Compound; Symmetry; System; Method; Néel temperature from linear-response theory [K]; expt.
NiAc2O4; I4/mmm, no. 139; -; r²SCAN linear response, Monte Carlo; 240; -
Fe2BaSe4; I4/m, no. 87; transition: Néel; r²SCAN linear response, Monte Carlo; 403; -
NaCoO2; Pna21; transition: Néel; r²SCAN+U linear response, Monte Carlo; 466; -
Ru2SrO6; P-31m, no. 162; -; r²SCAN linear response, Monte Carlo; 353; Néel temperature = 560 K
Sr3Fe2O5Br2; I4/mmm; -; r²SCAN linear response, Monte Carlo; 540; Néel temperature = 540 K (roughly, from the magnetic susceptibility, on a polycrystal)
Fe2SmBaO5; P4/mmm, no. 123; -; r²SCAN linear response, Monte Carlo; 562; -
chalcopyrite AgFeSe2; I-42d; -; r²SCAN linear response, Monte Carlo; 728; -
KFeS2; I-42d; -; r²SCAN linear response, Monte Carlo; 1016; KFeS2 (phase not stated): Néel temperature = 250 K (three-dimensional ordering of chain compound, neutron diffraction)